antifluorite magnesium methanide, under uniaxial strain of -3.6% in the [001] direction, other dimensions fixed by DFT (PBEsol) (remark: without LO-TO splitting) → top optical phonon 435 cm-1
Ga6P5As (space group P3m1), +4.5% shear strain between [0001] and [1-100] by r2SCAN meta-GGA (remark: without LO-TO splitting) → top optical phonon 387 cm-1
Cd5HgTe6 (space group P3m1) by Stillinger-Weber (force field) (remark: without LO-TO splitting) → top optical phonon 203 cm-1
purple plague (gold dialuminide), uniaxially strained by +0.5% along [111] by optB88-vdW (remark: without LO-TO splitting) → top optical phonon 246 cm-1
half-Heusler SnAuMg (space group F-43m) by PET-OMAD-S (machine-learned potential) (remark: without LO-TO splitting) → top optical phonon 212 cm-1
CoAl3 (space group P4/mmm), +2.4% biaxial strain in the (001) plane by MEAM (force field) (remark: without LO-TO splitting) → top optical phonon 344 cm-1
Pb2SbVO6 (space group Amm2) by MACE-MPA-0 (machine-learned potential) (remark: without LO-TO splitting) → top optical phonon 615 cm-1
LaFeSi (space group P4/nmm), -0.5% uniaxial strain along [110] by DFT (PBEsol) (remark: without LO-TO splitting) → top optical phonon 393 cm-1
Al2GaScO6 (space group R3) by SevenNet-l3i5 (machine-learned potential) (remark: without LO-TO splitting) → top optical phonon 682 cm-1
Ta3HfC4 (space group Pm-3m), pressure: 7.5 GPa by r2SCAN meta-GGA (remark: without LO-TO splitting) → top optical phonon 676 cm-1
Al2In2PSb3 (space group Pmm2) by MACE-MPA-0+D3(BJ) (machine-learned potential) (remark: without LO-TO splitting) → top optical phonon 396 cm-1
lonsdaleite germanium by PET-OMat-S (machine-learned potential) (remark: without LO-TO splitting) → top optical phonon 277 cm-1; vs measured: highest zone-centre phonon = 299 cm⁻¹ (4-layer polytype, powder, Raman)
B2 MgAu by PET-MAD-S 1.6 (machine-learned potential) (remark: without LO-TO splitting) → top optical phonon 197 cm-1
ReNiP (space group Pnma) by PET-OMat-S (machine-learned potential) (remark: without LO-TO splitting) → top optical phonon 432 cm-1
BiAgO2 (space group C2/c) by DFT (PBE) (remark: without LO-TO splitting) → top optical phonon 373 cm-1
indium(II) telluride (space group P6_3/mmc), lattice fixed to that of InSe by PBE+D3(BJ) (remark: without LO-TO splitting) → top optical phonon 238 cm-1
PbSb2Te4 (space group I-4m2) by DFT (PBEsol) (remark: without LO-TO splitting) → top optical phonon 111 cm-1
MgCd2Se3 (space group I-4m2) by PET-OMAD-S (machine-learned potential) (remark: without LO-TO splitting) → top optical phonon 282 cm-1
SnSi5 (space group P3m1), +2.4% biaxial strain in the (0001) plane, other dimensions held by PET-OMAD-S (machine-learned potential) (remark: without LO-TO splitting) → top optical phonon 458 cm-1
wurtzite gallium monoarsenide, biaxially strained by +1.5% in the (0001) plane by Tersoff (force field) (remark: without LO-TO splitting) → top optical phonon 342 cm-1; vs measured: GaAs (P63mc): highest zone-centre phonon = 267 cm⁻¹ (nanostructure, Raman scattering at room temperature)
t-tellurium, biaxially strained by +1% in the (0001) plane by DFT (PBE) (remark: without LO-TO splitting) → top optical phonon 131 cm-1; vs measured: unstrained Te (P3121): highest zone-centre phonon = 141.2 cm⁻¹ (powder, Raman)
GaAl2As3 (space group I-4m2) by DFT (PBE) (remark: without LO-TO splitting) → top optical phonon 374 cm-1
thallic arsenate (space group I-4) by DFT-LDA (remark: doubtful: it relaxed to a cell whose proportions differ from the given one's by over 8%; without LO-TO splitting) → top optical phonon 760 cm-1
Y4Te2Se (space group R-3m) by PET-MAD-S 1.6 (machine-learned potential) (remark: without LO-TO splitting) → top optical phonon 194 cm-1
GeSSe, nanosheet, strained +1.5% along both in-plane axes by MACE-MPA-0 (machine-learned potential) (remark: without LO-TO splitting) → top optical phonon 295 cm-1
AlGaMn4B4 (space group C2/m) by SevenNet-0 (machine-learned potential) (remark: without LO-TO splitting) → top optical phonon 723 cm-1
B2AsSb (space group P-4m2), biaxially strained by -2% in the (001) plane by MACE-MPA-0+D3(BJ) (machine-learned potential) (remark: without LO-TO splitting) → top optical phonon 532 cm-1
dibismuth tritelluride, nanosheet by PET-OMat-S (machine-learned potential) (remark: without LO-TO splitting) → top optical phonon 137 cm-1
ScSbSTe2, nanosheet by DFT-LDA (remark: without LO-TO splitting) → top optical phonon 263 cm-1
SnTiCa2O6 (space group Fm-3m) by vdW-DF-C09 (remark: without LO-TO splitting) → top optical phonon 878 cm-1
ZrLaNO2 (space group Pmma) by SevenNet-0 (machine-learned potential) (remark: without LO-TO splitting) → top optical phonon 847 cm-1
SnAl2BaO6 (space group R32) by rigid-ion Morse (force field) (remark: without LO-TO splitting) → top optical phonon 847 cm-1